Crystal; Space group; Case; Theory; Remark; Calculated band gap [eV]; expt.
SrSnS3; C2/m; -; AM05; -; 0.55; -
B4 MgO; -; -; HISS; -; 6.23; MgO (rock-salt, Fm-3m): band gap = 7.8 eV (approximate)
Ga2AlP2As; P-3m1; -; TM; -; 0.00; -
Ba2RuAlO6 (barium ruthenium aluminum oxide); Fm-3m; -; PBEsol+DMFT; not the ground state; 1.12; -
As2Ga3Sb; P3m1; on the lattice of In3As2Sb; HSE; -; 0.00; -
WSTe; P-3m1; +1.6% biaxial strain in the (0001) plane; LDA (VWN); -; 0.24; -
ordered MoS0.5SeTe0.5; Pm; +1% biaxial strain in the (001) plane; HSE06+D3; -; 1.29; -
Ba4Zr3PbO12 (barium zirconium lead oxide); Im-3m; +0.8% uniaxial strain along [111]; AM05; -; 2.39; -
intermetallic LuCu4In; F-43m; +1.2% biaxial strain in the (001) plane; HSE; -; 0.00; -
P2S; P2_1/m; -; HSE06+D3(BJ); -; 0.90; -
Pb3CaTe4; Cmmm; -; HSE12s+SOC; -; 0.19; -
Cu2MgSiTe4; I-4; -; HSE; -; 1.53; -
rhombohedral LiNbO3; R3c; +1.2% uniaxial strain along [0001]; DD-r2SCANH; -; 5.72; LiNbO3 (R3c): optical gap = 3.72 eV (single crystal, undoped)
Ag2F5OP; Imm2; on the lattice of Ag2AsOF5; evGW0@r2SCAN; -; 5.61; -
ZnHfN2 (zinc hafnium nitride); I4_1/amd; -; HSE; -; 2.14; -
C3Ge2Zr; Imm2; -; HSE; -; 1.58; -
HfZrO4; Pmmn; 2 + 2 superlattice; HSE; -; 5.86; -
AlCdGaSSe3; P1; -1% biaxial strain in the (001) plane; r2SCAN+D3(BJ); -; 2.53; -
Sr3SnSe4 (strontium tin selenide); Cmmm; -; r²SCAN; -; 2.18; -
intermetallic Sc3Cu2Zn; P4/mmm; +1% uniaxial strain along [110], other dimensions held; r2SCAN+D3(BJ)-ATM; -; 0.00; -
PbCl4 (lead chloride); C2/c; at 3 GPa; B3PW91; -; 2.95; -
CGe4Si5; R3m; -2% uniaxial strain along [0001]; WC; -; 0.00; -
CaTl2I4 (calcium thallium iodide); C2/m; -3.6% uniaxial strain along [010]; GW (G0W0@r2SCAN); -; 3.93; -
intermetallic CaYIrRh3; R3m; -; mBEEF; -; 0.00; -
AsGaGeTe; P3m1; -; HSE06+D3(BJ); -; 0.42; -
GaAlO3 (gallium aluminum oxide); R-3; -; DD-RSH-CAM; -; 7.88; GaAlO3 (alloy, R-3c): band gap = 6.45 eV (film, XPS energy-loss onset)
RbCuTe (rubidium copper telluride); P-6m2; -; HSE; -; 1.48; -
LiScPtSn; F-43m; -; HSE; -; 1.11; -
ordered Mg0.5Cd0.5O; R3m; at 4 GPa; r2SCAN-L; -; 0.97; -
AuAl4Si; P4/mmm; -; GGA-PBEsol; -; 0.00; -
ordered SrSn2Te2.5S0.5; C2/m; -; GGA-PBEsol; -; 0.43; -
YMg2SbO6; R3; -; HISS; -; 6.36; -